Calculations on tetragonal CdFe₂O₄ in I4₁/amd, tetragonal with AM05 yield a magnetic moment of 0.00 μB/atom.
Calculations on WAl in P-6m2 with rSCAN yield an average volume per atom of 15.4 Å3/atom.
Calculations on BiNiPbO5 in C2/m with PBE+U yield a maximum spin magnetic moment on a single atom of 1.780 μB.
With HSE06@PBE, we obtain for trigonal InAlSeTe in P3m1, trigonal a calculated minimum direct energy gap of 1.026 eV.
Calculations on cubic Pb₃WS₆ in Fm3̄m, cubic with r²SCAN (remark: doubtful) yield a DOS within ~0.2 eV of E_F of 0.211 states/eV per atom.
Calculations on tetragonal Ga₂AlP₃ in I4̄m2, tetragonal (biaxially strained by +1% in the (110) plane) with PET-MAD-S 1.6 (machine-learned potential) yield an E_strain of 1.704 meV/atom and a direction-averaged in-plane stress σ_ip (positive for tension) of 1.271 GPa.
Calculations on tetragonal ordered Si₀.₅Ge₂.₅N₄ in I4̄, tetragonal with PBEsol yield a length of lattice vector a of 6.798 Å, a c-axis length of 6.741 Å, a crystallographic density D_x of 5.365 g/cm^3, an average nearest-neighbor distance of 1.815 Å, a shortest Ge–neighbor distance in the first coordination shell of 1.843 Å and a distance from Ge to its farthest first-shell neighbor of 1.872 Å.
Calculations on rhombohedral GaSb in R3̄m, rhombohedral with PBEsol (remark: doubtful: the k-mesh, or the interpolation on it, may be too coarse) yield a crystallographic density D_x of 6.942 g/cm^3, an average nearest-neighbor distance of 3.143 Å, a length of lattice vector a of 3.234 Å, a c-axis length of 15.17 Å and a ⟨d⟩ from the Ga site to its 12 NNs of 3.188 Å. Experimentally, GaSb (F-43m) has a density of 5.613 g/cm³ (300 K).
With SevenNet-l3i5 (machine-learned potential), we obtain for orthorhombic CdTiH₃F₃ in Pmmm, orthorhombic (remark: doubtful: it relaxed to a cell whose proportions differ from the given one's by over 8%) a softest optical mode frequency at q = 0 (negative if unstable) of -916.4 1/cm.
With EAM (force field), we obtain for L12 Co₃Pt (under 5 GPa pressure) a softest optical mode frequency at q = 0 (negative if unstable) of 155.4 1/cm.
Calculations on monoclinic Sc₅YN₆ in P2/m, monoclinic with HSEsol yield a calculated energy gap of 0.78 eV.
With r²SCAN+rVV10, we obtain for 2H-MoTe₂ (biaxially strained by +2% in the (0001) plane) an average volume per atom of 26.5 Å3/atom. When unstrained MoTe2 (P63/mmc) is measured, the volume is 24.96 Å³/atom (diffraction).
With PBEsol, we obtain for VNbO4 in Cmmm (+3% biaxial strain in the (010) plane) a length of lattice vector a of 6.768 Å, a lattice parameter b of 6.573 Å, a c-axis length of 3.039 Å, a crystallographic density D_x of 5.106 g/cm^3, an average nearest-neighbor distance of 1.997 Å and a shortest V–neighbor distance in the first coordination shell of 1.975 Å.
Calculations on rhombohedral Y₂Ni₃SbCl in R3m, rhombohedral with PBE yield a formation enthalpy of -0.52 eV atom⁻¹.
Calculations on triclinic SrCo₂P₂O₈ in P1̄, triclinic with PBE+U yield a magnetic moment of 0.23 μB/atom.
Calculations on tetragonal Sr₂NbTiO₆ in P4/mmm, tetragonal (biaxially strained by +4.5% in the (001) plane) with PBEsol yield an average volume per atom of 13.3 Å3/atom.
Calculations on orthorhombic PbBi₂TiO₆ in Pmm2, orthorhombic with r²SCAN (remark: doubtful) yield a hole effective mass (harmonic mean over directions) of 1.141 m_0.
With SCAN, we obtain for rhombohedral PtCoNi₆ in R3̄m, rhombohedral a DOS within ~0.2 eV of E_F of 0.948 states/eV per atom, a near-E_F spin polarization of -68.77 % and a maximum spin magnetic moment on a single atom of 2.077 μB.
Calculations on tetragonal Ge₃HfTi₂O₉ in P4mm, tetragonal with PBE yield a hole effective mass (harmonic mean over directions) of 0.736 m_0.
With LAK, we obtain for rhombohedral AgAl in R3̄m, rhombohedral an average volume per atom of 17.4 Å3/atom.
With PBEsol, we obtain for tetragonal MnFeCo₃Ni₃ in P4mm, tetragonal (biaxially strained by +0.75% in the (001) plane) a strain perpendicular to the (001) plane of -0.819 %.
Calculations on monoclinic NiCu₇ in C2/m, monoclinic (biaxially strained by +1.2% in the (001) plane) with PBEsol yield a DOS within ~0.2 eV of E_F of 0.381 states/eV per atom, an E_strain of 2.926 meV/atom and a direction-averaged in-plane stress σ_ip (positive for tension) of 3.648 GPa.
With LDA, we obtain for tetragonal TiMoN₂ in P4/mmm, tetragonal an average volume per atom of 9.4 Å3/atom.
With SevenNet-l3i5 (machine-learned potential), we obtain for HfW3Mo2N6 in C2/m (at 2 GPa) an average volume per atom of 10.5 Å3/atom.